Computed values

- monoclinic Tl₂S (space group C2/m): WC (remark: doubtful: it includes the strain energy of another functional's geometry) formation enthalpy -0.32 eV atom⁻¹ [observed: Tl2S (anti-CdI2 type): formation enthalpy -97 kJ/mol]
- Ca2Al3GaSe8 (space group Pm): MACE-MPA-0 (machine-learned potential) volume per atom 26.2 Å³ per atom
- IrRu5 (space group Cmmm): PET-OMAD-S (machine-learned potential) volume per atom 13.5 Å³ per atom
- rhombohedral ordered Ge₀.₁₂₅Si₀.₈₇₅ (space group R3̄m): SevenNet-l3i5 (machine-learned potential) volume per atom 23.4 Å³ per atom
- monoclinic HfPt₂Se₆ (space group C2/m): MGGAC hole effective mass m_h* harmonically averaged over directions 0.663 m_0, median photon energy of the optical transitions 3.406 eV
- rhombohedral InF₃ (space group R3̄c), +0.75% biaxial strain in the (0001) plane: optB88-vdW theoretical smallest valence-to-conduction band gap at the same k-point 3.845 eV [observed: unstrained InF3 (R-3c): band gap 8.2 eV]
- hexagonal PuGa₂ (space group P6/mmm): DFT-PBEsol formation enthalpy -0.51 eV atom⁻¹ [observed: formation enthalpy -189.9 kJ/mol (solution calorimetry)]
- monoclinic La₃Al₁₅Ti₅O₃₇ (space group Cc): SCAN+rVV10 (remark: doubtful: it includes the strain energy of another functional's geometry) formation enthalpy -3.41 eV atom⁻¹
- Ti4InGa (space group C2/m): TM theoretical band gap E_g 0.00 eV
- monoclinic ZrNbSn₂S₈ (space group Pm): rev-vdW-DF2 formation enthalpy -0.91 eV atom⁻¹
- tetragonal VRhAuZn (space group I4̄m2): PET-OMat-S (machine-learned potential) C44 61.98 GPa, Poisson's ratio ν_H in the Hill approximation 0.336, polycrystalline longitudinal elastic wave velocity v_l 4.452 km s⁻¹, v_t (polycrystal) 2.211 km s⁻¹, θ_D from the mean sound velocity 301.1 K
- monoclinic Ti₂TaS₆ (space group C2/m): DFT-HSE06 theoretical band gap E_g 0.00 eV
- orthorhombic Ta₂PtSi₂ (space group Immm): PET-OMat-S (machine-learned potential) bulk modulus 211 GPa
- tetragonal TiNbSe (space group P4/nmm): rev-vdW-DF2 formation enthalpy -0.77 eV atom⁻¹
- tetragonal Co₃RuNi₄ (space group P4/mmm): DFT-r2SCAN volume per atom 11.1 Å³ per atom
- orthorhombic Ti₃NbN₂ (space group Imma): DFT (LDA) electronic density of states near the Fermi level (within about 0.4 eV) 0.525 states/eV per atom
- CoAu2In2 (space group P3m1): DFT-HSE06 (remark: doubtful; without LO-TO splitting) top zone-centre optical mode 185 cm^-1
- trigonal ordered Ta₀.₅Nb₀.₅WCo₄ (space group P3m1), -4.5% uniaxial strain along [1-100]: WC theoretical band gap E_g 0.00 eV
- trigonal ordered Ba₁.₅Ca₀.₅RhO₄ (space group P3̄m1): MS-PBEl largest local magnetic moment (spin contribution) 0.559 Bohr magnetons
- triclinic Cs₂SnO₂ (space group P1̄), on the lattice of Cs2PbO2: DFT-r2SCAN hole effective mass m_h* harmonically averaged over directions 1.458 m_0
- Cs2Rh2NiS4 (space group Fmmm): DFT-HSE06 net magnetic moment μ 0.22 μ_B/atom
- Fe2B (space group I4/mcm), -1.2% biaxial strain in the (001) plane: DFT-PBEsol net magnetic moment μ 1.06 μ_B/atom [observed: unstrained Fe2B (I4/mcm): saturation moment per atom 1.27 μB (0 K, absolute saturation)]
- monoclinic C₂H₁₂Ga₂N₂ (space group P2₁/c): r²SCAN+D4 electron effective mass 1.15 m_0
- tetragonal FeGaAl (space group I4mm): DFT-r2SCAN (remark: doubtful: the gap is so narrow that the bands may be inverted) electron effective mass 2.12 m_0